Calculated properties

According to r2SCAN+rVV10, Sr2CdF6 in I4/mmm has an elastic shear modulus of 30 GPa and a Young's modulus E of 80 GPa.
At the DFT (r2SCAN) level, a L12 TiPt3(211) slab shows a vacuum work function of 4.95 eV. Experiment gives TiPt3 (Pm-3m) a work function of 5.02 eV (single crystal, (111) face, ultraviolet photoelectron spectroscopy).
According to hybrid DFT (HSE06), Li2CdSnS4 in C2 has a calculated minimum vertical gap between the valence and conduction bands of 2.89 eV and a calculated E_g (with SOC) of 2.88 eV. In the lab, Li2CdSnS4 (Pmn21) shows a band gap of 3.26 eV (powder, diffuse reflectance). In the lab, Li2CdSnS4 (orthorhombic, Pmn21) shows a band gap of 3.26 eV.
At the DFT (r2SCAN) level, ordered Ta7Te3.5Se9.5 in P1 shows an elastic shear modulus of 38 GPa and a Young's modulus E of 92 GPa.